With optPBE-vdW, we obtain for chalcopyrite zinc tin arsenide (+1% biaxial strain in the (001) plane, other dimensions held) a minimum optical phonon frequency ω_min at the Γ point (imaginary modes negative) of 59.13 cm^-1.
Calculations on PbSrCl4 in No. 123 with DFT-PBEsol yield a ΔEf of -1.89 eV per atom.
Calculations on InAuY in No. 189 with OFR2 yield a computed band gap of 0.00 eV.
With DFT-r2SCAN, we obtain for chalcopyrite CuInS2 in I-42d (+1% biaxial strain in the (001) plane) an atomic volume of 21.4 A^3/atom. When unstrained CuInS2 (I-42d) is measured, the volume is 21.20 Å³/atom (diffraction).
With r2SCAN+D3(BJ), we obtain for MoZrS4 in No. 59 (+2.4% uniaxial strain along [100]) a minimum optical phonon frequency ω_min at the Γ point (imaginary modes negative) of 26.51 cm^-1.
Calculations on HfZrRu2Bi2 in P-4m2 (on the lattice of HfZrRu2Sb2) with DFT (LDA) yield a density of states N(E) averaged over approximately EF ± 0.2 eV of 1.264 states/eV per atom.
Calculations on CuY2Te in No. 160 with DFT-r2SCAN yield a ρ(300 K) of 102.1 μΩ-cm.
Calculations on gallium monochloride in No. 12 with MACE-MPA-0+D3(BJ) (machine-learned potential) (remark: doubtful: it relaxed to a cell whose proportions differ from the given one's by over 8%) yield an atomic volume of 28.8 A^3/atom.